{"compound": "HfSnO4", "space_group": "P2_1/m", "method": "GGA-PBEsol", "remark": "doubtful", "hole mass (harmonic mean over directions) [m_e]": 1.919}
{"compound": "PbRuSe4", "space_group": "Cmmm", "method": "GGA-PBE", "density of states within about 0.4 eV of the Fermi level [states/eV per atom]": 1.164}
{"compound": "PbZn5S6", "space_group": "P3m1", "method": "GGA-PBEsol", "electron effective mass [electron masses]": 0.82}
{"compound": "InBi", "space_group": "Pmmn", "system": "-3% biaxial strain in the (001) plane", "method": "GGA-PBEsol", "remark": "without LO-TO splitting", "highest zone-center phonon [cm⁻¹]": 119}
{"compound": "ceria (CeO2)", "method": "GGA-PBE", "volume [Å³ per atom]": 13.6, "measured": "volume = 13.19 Å³/atom (295 K, diffraction)"}
{"compound": "Ba2InNbO6", "space_group": "P4/mmm", "system": "+3% biaxial strain in the (001) plane, other dimensions held", "method": "SevenNet-l3i5 (machine-learned potential)", "remark": "without LO-TO splitting", "highest zone-center phonon [cm⁻¹]": 716}
{"compound": "GeSe", "system": "sheet, on the lattice of GeS", "method": "LDA", "remark": "doubtful: the gap is so narrow that the bands may be inverted", "electron effective mass [electron masses]": 0.08}
{"compound": "rutile TiO2", "space_group": "P4_2/mnm", "method": "MS2", "remark": "doubtful: it includes the strain energy of another functional's geometry", "formation energy [eV per atom]": -3.13, "measured": "formation enthalpy = -943.9 kJ/mol, or -3.261 eV/atom (298 K, CODATA review of thermochemical data)"}